* trigonal TaNbSi in P3m1: r2SCAN meta-GGA ρ$_{ph}$(300 K) in the ab plane 18.36 μΩ cm, c-axis electron-phonon resistivity at 300 K 28.70 μΩ cm, electron-phonon coupling parameter 0.439, electronic MFP λ$_{e}$ (T = 300 K) 7.797 nm
* tetragonal ZrH$_{2}$, pressurized to 8 GPa: DFT (PBEsol) ρ$_{ph}$(300 K) in the ab plane 10.42 μΩ cm, c-axis electron-phonon resistivity at 300 K 10.01 μΩ cm, electron-phonon coupling parameter 0.170, electronic MFP λ$_{e}$ (T = 300 K) 20.01 nm
* D022 TiAl$_{3}$ in I4/mmm: DFT (PBEsol) ρ$_{ph}$(300 K) in the ab plane 9.699 μΩ cm, c-axis electron-phonon resistivity at 300 K 10.48 μΩ cm, electron-phonon coupling parameter 0.161, electronic MFP λ$_{e}$ (T = 300 K) 15.37 nm [lab value: TiAl3 (I4/mmm): resistivity = 20 μΩ cm (film, approximate value)]
* AlB2-type VB$_{2}$: r2SCAN meta-GGA ρ$_{ph}$(300 K) in the ab plane 9.333 μΩ cm, c-axis electron-phonon resistivity at 300 K 6.522 μΩ cm, electron-phonon coupling parameter 0.319, electronic MFP λ$_{e}$ (T = 300 K) 9.440 nm [lab value: resistivity = 13 μΩ cm, resistivity = 16 μΩ cm (AlB2 type, 293 K)]
* rutile IrO$_{2}$, +1.2% isotropic strain within the (001) plane: DFT (PBEsol) ρ$_{ph}$(300 K) in the ab plane 7.479 μΩ cm, c-axis electron-phonon resistivity at 300 K 12.57 μΩ cm, electron-phonon coupling parameter 0.161, electronic MFP λ$_{e}$ (T = 300 K) 15.18 nm [lab value: unstrained IrO2 (rutile, P42/mnm): resistivity = 28 μΩ cm (single crystal, in the basal plane, 300 K, resistivity), resistivity = 49 μΩ cm (single crystal, along c, 300 K, resistivity)]
* tetragonal ordered Hf$_{0.5}$Zr$_{0.5}$C in P4/nmm, superlattice with a 2 + 2 repeat: DFT (PBEsol) ρ$_{ph}$(300 K) in the ab plane 16.71 μΩ cm, c-axis electron-phonon resistivity at 300 K 15.71 μΩ cm, electron-phonon coupling parameter 0.173, electronic MFP λ$_{e}$ (T = 300 K) 22.40 nm
* hexagonal close-packed Ti: DFT (PBEsol) ρ$_{ph}$(300 K) in the ab plane 52.78 μΩ cm, c-axis electron-phonon resistivity at 300 K 50.66 μΩ cm, electron-phonon coupling parameter 0.652, electronic MFP λ$_{e}$ (T = 300 K) 2.525 nm [lab value: resistivity = 45.35 μΩ cm (single crystal, in the basal plane, 273 K), resistivity = 48 μΩ cm (single crystal, along c, 273 K), electron–phonon coupling constant = 0.38 (empirical, from tunnelling, Tc and specific heat)]
* TiW2N3 in P-6m2: DFT (PBEsol) ρ$_{ph}$(300 K) in the ab plane 29.14 μΩ cm, c-axis electron-phonon resistivity at 300 K 45.32 μΩ cm, electron-phonon coupling parameter 0.599, electronic MFP λ$_{e}$ (T = 300 K) 4.174 nm
* WNb2 in P-3m1, on the lattice of WMo2: DFT (PBEsol) ρ$_{ph}$(300 K) in the ab plane 6.040 μΩ cm, c-axis electron-phonon resistivity at 300 K 6.034 μΩ cm, electron-phonon coupling parameter 0.496, electronic MFP λ$_{e}$ (T = 300 K) 10.27 nm
* rhombohedral ordered Zr$_{0.5}$Ti$_{0.5}$Ge in R$\bar{3}$m: DFT (PBEsol) ρ$_{ph}$(300 K) in the ab plane 48.33 μΩ cm, c-axis electron-phonon resistivity at 300 K 34.07 μΩ cm, electron-phonon coupling parameter 0.220, electronic MFP λ$_{e}$ (T = 300 K) 11.14 nm
* beta-LiAl in Fd$\bar{3}$m, -1.5% uniaxial deformation along [111]: DFT (PBEsol) ρ$_{ph}$(300 K) in the ab plane 30.51 μΩ cm, c-axis electron-phonon resistivity at 300 K 38.05 μΩ cm, electron-phonon coupling parameter 0.274, electronic MFP λ$_{e}$ (T = 300 K) 13.20 nm [lab value: unstrained LiAl (NaTl type, Fd-3m): resistivity = 10 μΩ cm (approximate value)]
* face-centered cubic Ag, -0.75% isotropic strain within the (001) plane: DFT (PBEsol) (remark: doubtful: the k-mesh, or the interpolation on it, may be too coarse) ρ$_{ph}$(300 K) in the ab plane 1.621 μΩ cm, c-axis electron-phonon resistivity at 300 K 1.625 μΩ cm, electron-phonon coupling parameter 0.121, electronic MFP λ$_{e}$ (T = 300 K) 53.07 nm [lab value: unstrained Ag (Fm-3m): resistivity = 1.6 μΩ cm (bulk), electron–phonon coupling constant = 0.11 (tunnelling); unstrained Ag (fcc, Fm-3m): resistivity = 1.61 μΩ cm (298 K)]